AM05 run on Ir1 La3 Pd2 Sn3 (space group #189), neutral Sn self-interstitial, 27-atom supercell finished: near-Fermi-level density of states (DOS, window half-width ≈ 0.4 eV) = 0.398 states/eV per atom
DFT-PBEsol run on Ca3ZrPd4 (space group P4/mmm) finished: lowest optical phonon frequency at Γ (imaginary shown as negative) = 42.17 cm⁻¹
DFT-r2SCAN run on Zr2V3Ru (space group P63/mmc) finished: near-Fermi-level density of states (DOS, window half-width ≈ 0.4 eV) = 0.961 states/eV per atom
N12 run on Nb3N (space group Pnma), Ti substituting for Nb (14-fold site), 1 in 24 (remark: doubtful: it includes the strain energy of another functional's geometry) finished: ΔE_sub = -0.27 eV
SevenNet-l3i5 (machine-learned potential) run on Cs1 Cu5 Se3(100) surface (space group #51), film thickness 9.9 Å finished: surface formation energy = 0.27 J/m^2
DFT-HSE06 run on PdNiIn2Bi (space group P3m1) finished: calculated bandgap = 0.00 eV
DFT-HSE06 run on YSc3GaN5 (space group Imm2) finished: mean atomic volume = 11.7 A^3/atom
DFT-PBEsol run on Al1 Cu1 Fe1(100) surface (space group #129), film thickness 4.4 Å finished: work function φ = 4.15 eV
DFT-HSE06 run on wolframite-type ScNbO4 (space group P2/c), Pb substituting for Nb, 1 in 4 finished: calculated maximum gap around the Fermi energy = 3.564 eV, calculated HOMO-LUMO gap = 0.172 eV, total spin moment per cell = 1 Bohr magnetons, maximum local spin moment = 0.308 Bohr magnetons [experiment: undoped ScNbO4 (monoclinic wolframite-type, P2/c): band gap = 4.8 eV (powder, UV-vis diffuse reflectance)]
r2SCANh run on Cl6 Mg1 Mn2 (space group #12), neutral Cl-site vacancy (next to 1 Mg and 2 Mn), 36-atom supercell (remark: not the ground state) finished: calculated maximum gap around the Fermi energy = 3.629 eV, calculated HOMO-LUMO gap = 0.196 eV, total spin moment per cell = 39 Bohr magnetons, maximum local spin moment = 4.560 Bohr magnetons
PET-OMat-S (machine-learned potential) run on Al5 Nb1 Ti2 (space group #139), Zn incorporated on the Al sublattice (next to 8 Al and 4 Nb), 1 in every 25 substituted finished: ΔE_sub = 0.02 eV
PET-OMAD-S (machine-learned potential) run on La5RuTe4 (space group I4/m) finished: E_form = -1.24 eV per atom